Computed values

Fr2 I6 K1 Sc1 (Fm-3m, No. 225) (at the lattice parameters of Fr2KYI6) was studied in PBEsol (remark: without LO-TO splitting), where its highest zone-center phonon frequency equals 201 cm⁻¹. Ga2AlAs3 (P3m1) was studied in PBEsol (remark: without LO-TO splitting), where its highest zone-center phonon frequency equals 364 cm⁻¹. Within PBEsol, C4 Nb1 Si2 Ta1 (P3m1, No. 156) ((10-10) in-plane biaxial strain of -1.5%) (remark: without LO-TO splitting) is found to have a highest zone-center phonon frequency of 751 cm⁻¹. Ba1 Cu2 Se2 (P-3m1, No. 164) (at the lattice parameters of SrCu2Se2) was studied in r2SCAN (remark: without LO-TO splitting), where its highest zone-center phonon frequency equals 211 cm⁻¹. Cs2 F1 Rb1 Te1 (P4/mmm, No. 123) was studied in PBEsol (remark: without LO-TO splitting), where its highest zone-center phonon frequency equals 176 cm⁻¹. Within PET-MAD-S 1.6 (machine-learned potential), Al1 C1 Nb2 (R-3m, No. 166) ((0001) in-plane biaxial strain of +3%) (remark: without LO-TO splitting) is found to have a highest zone-center phonon frequency of 606 cm⁻¹. Within HSE06, Al1 W2 (I4/mcm, No. 140) (remark: without LO-TO splitting) is found to have a highest zone-center phonon frequency of 549 cm⁻¹. Within HSE06, Ir1 Zr2 (I4/mcm, No. 140) (shear strain of +1.5% between the [100] and [001] directions) (remark: without LO-TO splitting) is found to have a highest zone-center phonon frequency of 206 cm⁻¹. Within PBEsol, As1 Au1 Ca1 (P-6m2, No. 187) (uniaxial strain ε = +4.5% along [1-100]) (remark: without LO-TO splitting) is found to have a highest zone-center phonon frequency of 191 cm⁻¹. Ag1 As1 Cu2 Te4 (I-42m, No. 121) ((001) in-plane biaxial strain of +1.6%) was studied in PET-OMAD-S (machine-learned potential) (remark: without LO-TO splitting), where its highest zone-center phonon frequency equals 195 cm⁻¹. Within PBEsol, Ac2 Cs2 S3 Se1 (Pm, No. 6) (+1.6% strain along the [100] axis, no transverse cell relaxation) (remark: without LO-TO splitting) is found to have a highest zone-center phonon frequency of 226 cm⁻¹. Within N12, Hf1 Pb1 (Cmcm, No. 63) (remark: without LO-TO splitting) is found to have a highest zone-center phonon frequency of 154 cm⁻¹. Within PET-OMAD-S (machine-learned potential), Pt1 Ru1 Sc2 (P4/mmm, No. 123) ((100) in-plane biaxial strain of +3%) (remark: without LO-TO splitting) is found to have a highest zone-center phonon frequency of 310 cm⁻¹. Within vdW-DF3-opt1, wurtzite InN (remark: without LO-TO splitting) is found to have a highest zone-center phonon frequency of 561 cm⁻¹. Measurements on InN (F-43m) find a highest zone-centre phonon of 457 cm⁻¹ (film, Raman scattering). Ge3 Pt4 Si1 (Cm, No. 8) was studied in PBEsol (remark: without LO-TO splitting), where its highest zone-center phonon frequency equals 382 cm⁻¹. CaH2CdO2Cl2 (P3m1) was studied in BEEF-vdW (remark: without LO-TO splitting), where its highest zone-center phonon frequency equals 3745 cm⁻¹. Within PBEsol, C2 La1 (I4/mmm, No. 139) (at the lattice parameters of EuC2) (remark: without LO-TO splitting) is found to have a highest zone-center phonon frequency of 1680 cm⁻¹. MAX-phase V2GaC (+3.6% strain along the [11-20] axis, no transverse cell relaxation) was studied in r2SCAN (remark: without LO-TO splitting), where its highest zone-center phonon frequency equals 693 cm⁻¹. Ni1 V5 (Cmmm, No. 65) (external pressure of 3 GPa) was studied in PET-OMat-S (machine-learned potential) (remark: without LO-TO splitting), where its highest zone-center phonon frequency equals 299 cm⁻¹. Fe1 Mo1 V2 (Fm-3m, No. 225) was studied in HISS (remark: without LO-TO splitting), where its highest zone-center phonon frequency equals 298 cm⁻¹. Ca1 Cu2 Ge1 Se4 (I-42m, No. 121) was studied in PBEsol (remark: without LO-TO splitting), where its highest zone-center phonon frequency equals 268 cm⁻¹. Within PBEsol, Br2 Ca3 I1 P1 (P4/mmm, No. 123) (at the lattice parameters of Ca3AsIBr2) (remark: without LO-TO splitting) is found to have a highest zone-center phonon frequency of 222 cm⁻¹. Hf1 Si1 Ti1 (P4/nmm, No. 129) (uniaxial strain ε = +1.6% along [110]) was studied in r2SCAN (remark: without LO-TO splitting), where its highest zone-center phonon frequency equals 363 cm⁻¹. Within PBEsol, Ag2 Cd1 Ce1 (Fm-3m, No. 225) (at the lattice parameters of CeAg2In) (remark: without LO-TO splitting) is found to have a highest zone-center phonon frequency of 138 cm⁻¹.